According to PBEsol0, Li₂HfWO₆ (R3, No. 146) has a computed smallest direct gap of 5.084 eV.

According to PBEsol, BaPbO₂S (P4/mmm, No. 123) (on the lattice of BaSnO2S) (remark: doubtful) has a density of states within about 0.2 eV of the Fermi level of 0.203 states/eV per atom.

According to PBEsol, In₂GaAlO₆ (P6̄m2, No. 187) (at 8 GPa) has a mean electron effective mass of 0.26 m_e.

According to PBE, HfSnGeSiO₈ (P1̄, No. 2) (remark: doubtful: it includes the strain energy of another functional's geometry) has a formation energy of -2.16 eV/atom.

At the HSE03 level, PbFe₂HfO₆ (R3, No. 146) shows a computed band gap of 2.50 eV.

At the PBEsol level, RuAsN (Pmn2₁, No. 31) (remark: doubtful) shows a density of states within about 0.2 eV of the Fermi level of 0.107 states/eV per atom.

According to PBEsol, copper cobalt tin selenide (Fmm2, No. 42) (at 1.5 GPa) has a volume of 21.4 Å³/atom. Measurements on Cu2CoSnSe4 (I-42m) at ambient pressure find a volume of 22.72 Å³/atom (diffraction).

At the HSE06@PBE level, ordered W₀.₅Mo₀.₅O₃ (P4mm, No. 99) (-1% biaxial strain in the (001) plane) shows a computed band gap of 1.82 eV.

According to revTPSS, cubic barium titanate (+2.25% shear strain between [110] and [001]) has a computed smallest direct gap of 1.830 eV. Experimentally, unstrained BaTiO3 (Pm-3m) has a band gap of 3.41 eV (thermal gap from high-temperature equilibrium conductivity (above 600 C), conductivity minimum vs PO2).

According to MACE-MPA-0 (machine-learned potential), MgZnSn₂O₆ (R3, No. 146) has an elastic constant C44 of 75.54 GPa, a Poisson's ratio (Hill average) of 0.297, a longitudinal speed of sound in a polycrystal of 6.693 km/s, a transverse speed of sound in a polycrystal of 3.597 km/s and an elastic Debye temperature of 528.0 K.

At the Stillinger-Weber (force field) level, ordered CdS₀.₅Se₀.₅ (Cm, No. 8) (-1% biaxial strain in the (100) plane) shows an energy relative to the unstrained cell of 1.902 meV/atom and a mean in-plane stress, positive in tension of -1.175 GPa.

At the GW (G0W0@PBE) level, ScAlP₂ (P3m1, No. 156) shows a computed band gap of 2.57 eV.

At the AM05 level, Pt₅Ni₃Ge₂Si₆ (Pm, No. 6) shows a density of states within about 0.4 eV of the Fermi level of 0.303 states/eV per atom.

According to HSE06@PBE, zirconium silicate (Pmc2₁, No. 26) has a computed band gap of 6.55 eV. As measured, ZrSiO4 (I41/amd) has a band gap of 7.1 eV (estimate from synchrotron-excited luminescence spectra).

According to LDA, chromium nitride (I4/mmm, No. 139) (-4.5% biaxial strain in the (001) plane) has a net magnetic moment of 0.00 μB/atom.

At the PBEsol level, Gd₂AlGaO₆ (Cm, No. 8) shows a formation energy of -2.79 eV/atom.